DFT results

Task: estimate the HSE06 result for monoclinic Ni2Fe2Co2Pd (Cm) (R3m ordering, 0% unlike pairs).
Answer: theoretical band gap 0.00 eV

Task: estimate the PBEsol+DMFT result for C11b Cr2Al (I4/mmm).
Answer: theoretical band gap 0.00 eV

Q: What does rev-vdW-DF2 give for trigonal Nb2Re2S5Te3 (P3m1) (biaxial ε_∥ = -1%, (0001) plane)?
A: The theoretical band gap is 0.00 eV.

Q: What does MS1 give for cubic CaLa2O4 (Fd-3m)?
A: The theoretical band gap is 4.31 eV.

Task: estimate the evGW0@PBEsol result for monoclinic Pb4H8N2S2 (C2/c).
Answer: theoretical band gap 2.65 eV

In experiments on Ca3WO6 (P21/c), the band gap is 3.6 eV (powder, diffuse reflectance).
Task: estimate the LC-ωPBE result for double perovskite Ca3WO6.
Answer: theoretical band gap 10.26 eV

Q: What does PBEsol give for rhombohedral In3Te2 (R-3m) (at 2 GPa)?
A: The theoretical band gap is 0.00 eV.

Task: estimate the r2SCAN+D3(BJ) result for triclinic C6H6N4O2 (P-1) (biaxial ε_∥ = +2%, (100) plane).
Answer: theoretical band gap 2.66 eV

Q: What does HSE06 give for LaSnO2Br (I4mm)?
A: The theoretical band gap is 3.29 eV.

Q: What does PBEsol give for Ti2Cu3 (Cmcm) (+4.5% shear strain between [001] and [100])?
A: The theoretical band gap is 0.00 eV.

Task: estimate the HSE06 result for monoclinic Li2CrBr4 (C2/m).
Answer: theoretical band gap 2.95 eV

Q: What does B3PW91 give for Ba2AlBiO6 (I4/mmm) (on the lattice of Sr2AlBiO6)?
A: The theoretical band gap is 2.29 eV.